{"compound": "AgZn2Ga", "space_group": "R3m", "system": "under +1.12% shear between [1-100] and [11-20]", "method": "PET-MAD-S 1.6 (machine-learned potential)", "lowest q = 0 optical phonon frequency ν_opt (minus sign if imaginary) [1/cm]": 54.87}
{"compound": "ScGaCO", "space_group": "R-3m", "method": "HSE06", "V/N [Å3/atom]": 12}
{"compound": "2H-tantalum diselenide", "system": "under uniaxial strain of +1.6% in the [1-100] direction", "method": "HSE06+D3(BJ)", "V/N [Å3/atom]": 21, "lab value": "unstrained TaSe2 (P63/mmc): volume 21.58 Å³/atom (diffraction)"}
{"compound": "CsAcSSe", "space_group": "R3m", "method": "MGGAC", "average electron effective mass [m₀]": 0.60}